Calculated properties

Q: What does HSE06 hybrid DFT give for Li2PbGeS3Se in Cm (+2% biaxial strain in (010), no Poisson relaxation)?
A: The calculated smallest direct gap is 3.018 eV.

Q: What does HSE06+D3 give for In2TeS4 in C2/m (biaxially strained by -1.5% in the (001) plane)?
A: The calculated smallest direct gap is 2.078 eV.

Q: What does RS-DDH give for Mg4NbPN6 in Cm (in the unit cell of Mg4AsPN6)?
A: The calculated smallest direct gap is 4.068 eV.

Task: estimate the HSE06+D3(BJ) result for Sc2SiGeS6 in R3 (on the lattice of Sc2SiGeSe6).
Answer: calculated smallest direct gap 2.248 eV

Task: estimate the GW (G0W0 from r2SCAN) result for Ag2GeTe2O in Cmc21.
Answer: calculated smallest direct gap 0.772 eV

Q: What does DFT (PBEsol) give for Mg2HgZnSe4 in P3m1?
A: The calculated smallest direct gap is 0.578 eV.

Task: estimate the HISS result for K3Ta2BiO9 in P-3m1 (+2.25% biaxial strain in (0001), no Poisson relaxation).
Answer: calculated smallest direct gap 3.949 eV, energy relative to the unstrained cell 18.12 meV/atom and mean in-plane stress, positive in tension 9.510 GPa

Q: What does evGW@r2SCAN give for Zn3S2Te in Imm2?
A: The calculated smallest direct gap is 2.842 eV.

Q: What does HSE06 hybrid DFT give for AlBN2 in Pc (+1.5% [001] uniaxial strain, lateral dimensions fixed)?
A: The calculated smallest direct gap is 4.382 eV.

Task: estimate the GW (G0W0 from HSE06) result for GeSi3 in Cmcm (-2.25% biaxial strain in (001), no Poisson relaxation).
Answer: calculated smallest direct gap 0.963 eV

Task: estimate the r2SCAN+D3(BJ) result for Ga2AlAs3 in P3m1.
Answer: calculated smallest direct gap 1.306 eV

Task: estimate the HSE06+D3(BJ) result for In3GaSe2S2 in R3m (biaxially strained by -1% in the (0001) plane).
Answer: calculated smallest direct gap 1.702 eV, energy relative to the unstrained cell 1.666 meV/atom and mean in-plane stress, positive in tension -1.083 GPa

Task: estimate the HSE12 result for B4P2AsSb in Amm2.
Answer: calculated smallest direct gap 1.639 eV

Task: estimate the rMGGAC result for Ga2B4As3Sb3 in P3m1 (biaxially strained by +1% in the (0001) plane).
Answer: calculated smallest direct gap 0.754 eV

Q: What does r2SCAN meta-GGA give for In2Ga5N7 in I-4m2?
A: The calculated smallest direct gap is 1.102 eV.

Q: What does r2SCAN0+SOC give for Ba2TlVO6 in I4/m (remark: doubtful)?
A: The calculated smallest direct gap is 3.919 eV.

Task: estimate the DFT (PBEsol) result for Ba4SeS2Te in Pmmm.
Answer: calculated smallest direct gap 1.679 eV

Q: What does evGW0@r2SCAN give for PbCdSe2 in R-3m?
A: The calculated smallest direct gap is 1.321 eV.

Task: estimate the HSE06 hybrid DFT result for SnSi7 in P-4m2 (+2.4% biaxial strain in the (001) plane).
Answer: calculated smallest direct gap 0.788 eV

Q: What does evGW@r2SCAN give for Zn2Mg2SeTe3 in R3m (+2% uniaxial strain along [11-20])?
A: The calculated smallest direct gap is 3.003 eV.

Task: estimate the DD-r2SCANH result for Sc2InAlN4 in R-3m (+0.75% biaxial strain in the (0001) plane).
Answer: calculated smallest direct gap 3.442 eV

Q: What does GW (G0W0 from HSE06) give for CdMg3Te4 in Pmm2?
A: The calculated smallest direct gap is 3.313 eV.
Experimentally, CdMg3Te4 (alloy, F-43m) has a band gap of 2.8 eV (film).

Q: What does HSE06+D3 give for Ca2AsPS6 in R3 (+0.5% biaxial strain in the (0001) plane)?
A: The calculated smallest direct gap is 3.549 eV, the energy relative to the unstrained cell is 0.215 meV/atom and the mean in-plane stress, positive in tension is 0.375 GPa.

Task: estimate the mBEEF result for Pb3Sn3Se2Te4 in C2/m (+3% biaxial strain in (010), no Poisson relaxation).
Answer: calculated smallest direct gap 0.498 eV

Task: estimate the HSE06 hybrid DFT result for In2Al3As3P2 in R3m (biaxially strained by +1% in the (0001) plane).
Answer: calculated smallest direct gap 2.085 eV

Q: What does HSEsol give for Sn2PtS4Se2 in P3m1?
A: The calculated smallest direct gap is 1.864 eV.

Q: What does HSE06+D3(BJ) give for In3GaSe4 in R3m (+1.5% biaxial strain in the (0001) plane)?
A: The calculated smallest direct gap is 0.790 eV, the energy relative to the unstrained cell is 3.490 meV/atom and the mean in-plane stress, positive in tension is 1.355 GPa.

Task: estimate the LMBJ result for GaAl2As3 in Cmc21.
Answer: calculated smallest direct gap 1.970 eV

Q: What does DFT-LDA give for Rb2AuCl in Cmcm?
A: The calculated smallest direct gap is 0.437 eV.

Task: estimate the DFT (PBEsol) result for PtTeO4 in I-4.
Answer: calculated smallest direct gap 0.604 eV

Task: estimate the DD-RSH-CAM result for LaCl2I in R-3m.
Answer: calculated smallest direct gap 4.748 eV

Task: estimate the HSE06 hybrid DFT result for Sr3In4O9 in R3.
Answer: calculated smallest direct gap 3.226 eV